Calculated properties

Mn$_{3}$Pd$_{3}$AsP$_{2}$ in P$\bar{6}$2m, #189 / r2SCAN meta-GGA / net moment: 1.34 μB per atom
CSi$_{3}$O$_{8}$ in R3m, #160 / GGA-PBEsol / volume: 15.2 Å³ per atom
hexagonal trilithium antimonide in P6$_{3}$/mmc, #194 / PET-OMat-S (machine-learned potential) / volume: 19.8 Å³ per atom [experiment: volume 19.88 Å³/atom (diffraction)]
zinc blende indium monophosphide / rSCAN / computed smallest direct gap: 1.023 eV [experiment: band gap 1.3 eV (p-type)]
1T-titanium(IV) selenide, biaxial ε$_{∥}$ = -0.75%, (0001) plane / PBE+D3(BJ) / strain normal to the (0001) plane: 0.406 %
ordered In$_{0.5}$Ga$_{0.5}$AlO$_{3}$ in R3, #146, uniaxial strain ε = -3% along [11$\bar{2}$0] / DFT-LDA (remark: doubtful) / hole mass (harmonic mean over directions): 2.157 m_e
3R-niobium(IV) sulfide in R3m, #160 / GFN1-xTB (tight binding) / density of states within about 0.2 eV of the Fermi level: 1.400 states/eV per atom / mean Fermi velocity: 1.159 10⁵ m/s
CsNaF2 in R-3m / GGA-PBEsol / shear modulus (Hill average): 14.81 GPa / Young's modulus (Hill average): 38.46 GPa / elastic constant C11: 47.13 GPa / elastic constant C12: 25.29 GPa / elastic constant C13: 21.30 GPa
Nb5O12 in C2 / GGA-PBE (remark: doubtful: the average over energy may be far from the value at the Fermi level itself, and can even change the other way) / density of states within about 0.4 eV of the Fermi level: 0.264 states/eV per atom
PbMg$_{2}$N$_{2}$ in P$\bar{3}$m1, #164, lattice parameters set to CaMg$_{2}$N$_{2}$ values / GGA-PBEsol (remark: doubtful: the gap is so narrow that the bands may be crossed or inverted) / computed band gap: 0.03 eV
CdInAlO$_{4}$ in R3m, #160, strained +4.5% in shear between [11$\bar{2}$0] and [0001] / GGA-PBE / energy relative to the unstrained cell: 2.206 meV/atom / shear stress: 1.245 GPa
defect chalcopyrite cadmium gallium telluride in I$\bar{4}$, #82, uniaxial strain ε = +1.5% along [001] / GGA-PBE / lattice constant a: 6.215 Å / lattice constant c: 12.17 Å / density: 5.385 g/cm³ / mean distance to the nearest neighbour: 2.703 Å / shortest distance from Cd to its first shell of neighbours: 2.866 Å / longest distance from Cd to its first shell of neighbours: 2.866 Å [experiment: unstrained CdGa2Te4 (defect chalcopyrite, I-4): density 5.77 g/cm³; unstrained CdGa2Te4 (thiogallate type, I-4): a = 6.081 Å]
Ca$_{6}$GaN$_{5}$ in P6$_{3}$/mcm, #193 / HSE06 hybrid DFT / computed band gap: 1.65 eV
Sr2PtTeO6 in I4/m / GGA-PBE (remark: doubtful: the gap is so narrow that the bands may be inverted) / hole mass (harmonic mean over directions): 0.066 m_e
MnSiSb$_{2}$ in P3m1, #156, under biaxial strain of +3% in the (0001) plane, other dimensions fixed / GGA-PBE / density of states within about 0.2 eV of the Fermi level: 0.491 states/eV per atom / mean Fermi velocity: 4.153 10⁵ m/s / spin polarisation near the Fermi level: -34.55 % / largest spin moment on one atom: 3.485 μB
TiVWGe$_{6}$ in P2, #3, uniaxial strain ε = -2.4% along [010] / GGA-PBE / volume: 15.2 Å³ per atom
dipalladium silicide in P6$_{3}$/mmc, #194, at 10 GPa / GGA-PBE / lattice constant a: 4.150 Å / lattice constant c: 5.507 Å / density: 9.743 g/cm³ / mean distance to the nearest neighbour: 2.515 Å / mean distance from the Pd site to its first shell of neighbours: 2.718 Å [experiment: Pd2Si (hexagonal, large cell, P-62m) at ambient pressure: density 9.46 g/cm³]
Ca2N in R-3m / PET-MAD-S 1.6 (machine-learned potential) / energy of formation: -0.90 eV per atom
HfVS$_{3}$Se, atomically thin sheet / DFT-LDA / computed band gap: 0.00 eV
Pt$_{3}$PdGeSi$_{3}$ in Pm, #6 / optB88-vdW / computed band gap: 0.00 eV
LaCo2GeSi in I4mm, -2.25% biaxial strain in the (110) plane / revPBE / computed band gap: 0.00 eV
ordered In$_{0.5}$Ga$_{0.5}$Se$_{0.5}$Te$_{0.5}$ in Ima2, #46, under biaxial strain of -3.6% in the (001) plane, other dimensions fixed / GGA-PBEsol / energy relative to the unstrained cell: 20.18 meV/atom / mean in-plane stress, positive in tension: -3.647 GPa
ordered Si$_{2.5}$Ge$_{0.5}$C$_{2}$ in Cm, #8, uniaxial strain ε = +0.5% along [100] / GGA-PBEsol / density of states within about 0.2 eV of the Fermi level: 0.108 states/eV per atom / energy relative to the unstrained cell: 0.238 meV/atom / uniaxial stress, positive in tension: 1.691 GPa
SnSi3C2Ge2 in Cmm2 / PBE+D3(BJ) (remark: doubtful: it includes the strain energy of another functional's geometry) / energy of formation: 0.33 eV per atom
LaRu4P12 in Im-3, -0.5% uniaxial strain along [001] / rev-vdW-DF2 / density of states within about 0.4 eV of the Fermi level: 0.204 states/eV per atom
WVO$_{4}$ in Cmmm, #65 / CHGNet 0.3.0 (machine-learned potential) (remark: doubtful: it relaxed to a cell whose proportions differ from the given one's by over 8%) / volume: 11.5 Å³ per atom
VMoC in P3m1, +0.5% biaxial strain in the (11-20) plane / rev-vdW-DF2 / volume: 11.8 Å³ per atom
RuAsP in Pmn2$_{1}$, #31 / GW (G₀W₀@PBE) / computed band gap: 0.83 eV [experiment: RuAsP (phase not stated): band gap 0.8 eV]
AlAg in Pm$\bar{3}$m, #221 / AM05 / volume: 16.1 Å³ per atom [experiment: AlAg (R-3m): volume 17.18 Å³/atom (diffraction)]
SnGe$_{5}$ in C2/m, #12 / r2SCAN meta-GGA / volume: 24.7 Å³ per atom
NbAg$_{2}$ in P6$_{4}$22, #181, at 4.5 GPa / optB88-vdW / density of states within about 0.2 eV of the Fermi level: 0.766 states/eV per atom
rock salt vanadium(III) nitride in Fm$\bar{3}$m, #225 / GGA-PBEsol / density of states within about 0.2 eV of the Fermi level: 0.824 states/eV per atom / mean Fermi velocity: 4.503 10⁵ m/s / shear modulus (Hill average): 172.8 GPa / Young's modulus (Hill average): 444.1 GPa / elastic constant C11: 693.1 GPa / elastic constant C12: 170.5 GPa [experiment: shear modulus 159 GPa (isotropic average), Young's modulus 380 GPa (cubic, 298 K); VN (cubic, Fm-3m): C11 537 GPa (epitaxial single-crystal film on MgO(001), 2.6 um thick, SAW velocity directional variation), C12 121 GPa (epitaxial single-crystal film on MgO(001), 1.2 um thick, SAW velocity directional variation)]